Calculated properties

With r2SCAN, we obtain for cubic perovskite TlNiF3 in Pm-3m a net magnetization of 0.00 μB/atom. In the lab, TlNiF3 (6H, P63/mmc) shows a saturation moment per atom of 0.084 μB (77 K).
With vdW-DF, we obtain for Ba3NiO4 in R-3c a net magnetization of 0.25 μB/atom.
With r2SCAN, we obtain for VPd₅Te in P4/mmm a net magnetization of 0.00 μB/atom.
Calculations on L10 NiPt in P4/mmm (+2.4% (100) biaxial strain, out-of-plane dimension fixed) with LDA yield a net magnetization of 0.39 μB/atom. Experimentally, unstrained NiPt (disordered, Fm-3m) has a saturation moment per atom of 0.25 μB (disordered, vibrating sample magnetometer).
Calculations on Mg₂MnCl₆ in C2/m (spin-polarized, FM) with HSE06 yield a net magnetization of 0.56 μB/atom.
Calculations on Sr2Mn2OSe2F2 in I4/mmm (spins alternating (101) planes) with BEEF-vdW yield a net magnetization of 0.00 μB/atom.
With LDA, we obtain for FePtO₄ in Imm2 a net magnetization of 0.00 μB/atom.
Calculations on PuPt in R-3m with r2SCAN (remark: not the ground state) yield a net magnetization of 2.64 μB/atom. Experimentally, PuPt (CrB type, Cmcm) has a saturation moment per atom of 0.1 μB (approximate, magnetization).
With LDA, we obtain for RbLiIrCl₆ in P312 a net magnetization of 0.10 μB/atom.
Calculations on NaCrSe₂ in P-3m1 (under 1.5 GPa) with r2SCAN yield a net magnetization of 0.75 μB/atom. Measurements on NaCrSe2 (R-3m) at ambient pressure find a saturation moment per atom of 0.75 μB (single crystal, in a saturating field, 2 K, SQUID magnetometry).
With PBEsol, we obtain for BaYMn₄P₄ in P4/mmm (under 3 GPa) a net magnetization of 0.52 μB/atom.
Calculations on Sc₃FeSe₆ in R-3 with HSE03 (remark: doubtful: the run may have ended in a false, metastable or unconverged electronic or spin state) yield a net magnetization of 0.40 μB/atom.